Simulation summary

dolomite-type CaSn(BO3)2
functional: r2SCAN
computed least direct gap: 5.10 eV

PNCl2 (Cmc21)
functional: r2SCAN+D4
computed least direct gap: 5.07 eV

rhombohedral PtSeS (R3m)
functional: r2SCAN+rVV10
computed least direct gap: 1.10 eV

trigonal YCuSe2 (P3m1)
functional: HSE06
computed least direct gap: 2.49 eV

tetragonal Na2HgSnS4 (I-42m)
functional: HSE06
computed least direct gap: 2.34 eV

tetragonal LiCu2VSe4 (P-42m)
functional: HSE06
computed least direct gap: 1.80 eV

hexagonal GaGeSe (P6_3mc)
functional: r2SCAN+rVV10
computed least direct gap: 0.72 eV

Al3AsS3 (Pmm2)
functional: r2SCAN
computed least direct gap: 2.27 eV

orthorhombic RbInClF3 (Cmcm)
functional: HSE06
computed least direct gap: 5.33 eV

orthorhombic thorium diselenide (ThSe2) (Pnma)
functional: HSE06
computed least direct gap: 1.13 eV

trigonal BaHgSbH (P3m1)
functional: HSE06
computed least direct gap: 0.53 eV
density: 7.39 g/cm³
energy above competing phases: -10 meV/atom

triclinic Hg3HfCl6 (P-1)
functional: HSE06+D3
computed least direct gap: 2.73 eV
density: 6.28 g/cm³

chalcopyrite CuBS2
functional: HSE06
computed least direct gap: 2.76 eV
experiment: band gap 3.61 eV (powder, UV-Vis diffuse reflectance)

LiNbMoO6 (Pc)
functional: HSE06
computed least direct gap: 3.40 eV

orthorhombic Cs2PbF4 (Aea2)
functional: HSE06
computed least direct gap: 5.07 eV
computed band gap with spin-orbit coupling: 4.33 eV

monoclinic lithium zinc silicate (Li2ZnSiO4) (Pc)
functional: HSE06
computed least direct gap: 6.12 eV

triclinic BeSbHBO4(OH) (P1)
functional: HSE06
computed least direct gap: 5.30 eV

cubic K2Na(BF4)3 (P2_13)
functional: r2SCAN+rVV10
computed least direct gap: 8.57 eV

orthorhombic Sr2CaPN (Ima2)
functional: r2SCAN
computed least direct gap: 1.35 eV

trigonal potassium tellurite (K2TeO3) (P-3)
functional: HSE06
computed least direct gap: 4.98 eV

orthorhombic germanium diiodide (GeI2) (Pnma)
functional: HSE06
computed least direct gap: 2.42 eV
experiment: GeI2 (P-3m1): band gap 2.59 eV (optical measurement)

Cu2ZnB2Se5 (C2)
functional: HSE06
computed least direct gap: 2.59 eV
density: 5.57 g/cm³
energy above competing phases: 38 meV/atom

monoclinic RbCu3Te2 (C2/m)
functional: HSE06
computed least direct gap: 1.15 eV

Ac2SnCl2 (P-3m1)
functional: HSE06
computed least direct gap: 1.14 eV